r²SCAN+D4 predicts that the NbIrMoS7 (1 0 0) surface in C2/m has a surface energy γ of 0.2 J/m².
r²SCAN+U gives orthorhombic erbium manganite a surface V_O formation energy of 3.87 eV.
DFT-r2SCAN gives TlSmW2O8 in C2/c (remark: 4f moments left out) a magnetic moment of 0.0 Bohr magnetons per atom.
DFT-HSE06 gives CsAuSnS3 in P4/mcc a calculated smallest valence-to-conduction band separation at the same k-point of 2.96 eV and a calculated band-gap energy (incl. SOC) of 2.78 eV.
r²SCAN+U gives a neutral vacant oxygen site in Na2CoGeO4 in Pc a change in net spin moment caused by a single vacancy of 0.00 μ_B.
DFT-r2SCAN gives Sc4As3 in I-43d a formation enthalpy of -1.4 eV/atom.
r²SCAN+rVV10 predicts that the (101) surface of AgAlSiSe4 in I-4 has a surface energy γ of 0.6 J/m².
DFT-r2SCAN predicts that the Al2SeO6 (1 1 0) surface in P4_2/mnm has a surface energy γ of 1.3 J/m².
DFT-r2SCAN predicts that interstitial selenium in CaCu6O8 in Fm-3m has a binding energy of a single interstitial Se atom of -0.36 eV, a ΔV on adding one Se atom of -3.7 Å3 and a Se-induced change in net cell magnetic moment (one atom added) of -0.67 μ_B.
DFT-r2SCAN gives interstitial H in Fe5Ge in P-3m1 a binding energy of a single interstitial H atom of -0.38 eV, a ΔV on adding one H atom of 2.1 Å3, a H-induced change in net cell magnetic moment (one atom added) of -0.34 μ_B and a loss of net moment upon insertion of a single hydrogen atom of 0.34 μ_B.
DFT-r2SCAN gives the Ba3Sc4O9 (02-27) surface in R-3 a surface energy γ of 1.1 J/m².
DFT-r2SCAN predicts that NaGaP in C2/m has an electronic dielectric permittivity εel (r2SCAN meta-GGA) of 8.48.
DFT-r2SCAN gives the Ta3MoCo2 (0 0 1) surface in Fmm2 (non-spin-polarized) a surface energy γ of 3.0 J/m².
DFT-r2SCAN predicts that AgSbSe in Pnma (temperature: 300) has a largest principal value of the r2SCAN BTE lattice thermal conductivity tensor at room temperature of 1.11 W/mK, an isotopically pure average lattice thermal conductivity at room temperature (r2SCAN, BTE) of 0.83 W/mK, a r2SCAN BTE 4ph share of heat-carrying phonon scattering at room temperature of 34.4 %, a r2SCAN BTE mean free path Λ50 at 50% thermal conductivity accumulation at room temperature of 12.4 nm, a κph,a (300 K, r2SCAN BTE) of 0.61 W/mK and a BTE-calculated b-direction phonon thermal conductivity κph at room temperature in r2SCAN of 1.11 W/mK.
r²SCAN+rVV10 predicts that BiGaTe2 in R3m has a crystallographic density Dx of 6.79 g/cc, an E_hull (compound itself excluded from the hull) of 175 meV/atom and an atomisation energy per atom of 2.79 eV/atom.
DFT (LDA) gives the (10-10) surface of Hf6C in P-31m a surface energy γ of 1.9 J/m².
DFT-r2SCAN predicts that lithium metasilicate (Li2SiO3) in Cmc2_1 has a volume of 10 Å^3/atom. In the lab, it shows a volume of 9.84 Å³/atom (diffraction).
r²SCAN+D4 predicts that Sb2AsSe in Cm has a percentage area of the main crystallographic form in the equilibrium habit of 23 % and an equilibrium crystal shape (ECS) sphericity Ψ of 0.90.
DFT-r2SCAN gives the Th2Cu2Sn (2 0 1) surface in P4/mbm (remark: on (201), C next to Cu and Th, O to Th) an energy barrier for CO2 dissociation from the molecularly adsorbed state (r²SCAN) of 1.17 eV and a r2SCAN transition-state energy for CO2 dissociation of -1.37 eV.
DFT-r2SCAN predicts that the (100) surface of FeNbTe3 in P21/m has a surface energy γ of 0.0 J/m².
DFT-HSE06 predicts that scheelite-type lutetium orthovanadate in I4_1/a has a calculated band gap of 4.2 eV. Measurements on LuVO4 (I41/amd) find a band gap of 3.76 eV (optical absorption).
DFT-r2SCAN predicts that Nd2Ni2Rh in Cmce has a bulk modulus of 104 GPa.
DFT-r2SCAN predicts that scandium oxysulfide (Sc2O2S) in P6_3/mmc has a shear elastic modulus of 75 GPa and a Young's modulus of 193 GPa.
r²SCAN+rVV10 predicts that IrVSb4C6O6F26 in P1 has a crystallographic density Dx of 3.49 g/cc, an E_hull (compound itself excluded from the hull) of 164 meV/atom and an atomisation energy per atom of 4.47 eV/atom.